{"compound": "Ta3Mo2WB6", "space_group": "C2", "method": "PBEsol", "remark": "without LO-TO splitting", "top optical phonon [cm⁻¹]": 692}
{"compound": "PdNiTe4", "space_group": "P2/m", "system": "+2.25% shear strain between [001] and [010]", "method": "r2SCAN+D3(BJ)", "remark": "without LO-TO splitting", "top optical phonon [cm⁻¹]": 219}
{"compound": "In2GaAlP4", "space_group": "Cm", "system": "-3.6% biaxial strain in the (100) plane", "method": "PBEsol", "remark": "without LO-TO splitting", "top optical phonon [cm⁻¹]": 436}
{"compound": "SiSSe", "space_group": "C2/m", "system": "1 GPa", "method": "r2SCAN+D3(BJ)", "remark": "without LO-TO splitting", "top optical phonon [cm⁻¹]": 581}
{"compound": "PbSiO4", "space_group": "P2/c", "method": "PBEsol", "remark": "without LO-TO splitting", "top optical phonon [cm⁻¹]": 793}
{"compound": "spinel MgV2O4", "space_group": "Fd-3m", "system": "+3% biaxial strain in the (001) plane, other dimensions held", "method": "PBEsol", "remark": "not the ground state; without LO-TO splitting", "top optical phonon [cm⁻¹]": 620}
{"compound": "Mg7ZnSi4", "space_group": "P-43m", "method": "HSE06", "remark": "without LO-TO splitting", "top optical phonon [cm⁻¹]": 338}
{"compound": "scheelite lutetium orthovanadate", "system": "under biaxial strain of +2.4% in the (110) plane, other dimensions fixed", "method": "PBEsol", "remark": "without LO-TO splitting", "top optical phonon [cm⁻¹]": 806, "experimental value": "unstrained LuVO4 (I41/a): highest zone-centre phonon 830 cm⁻¹ (Raman)"}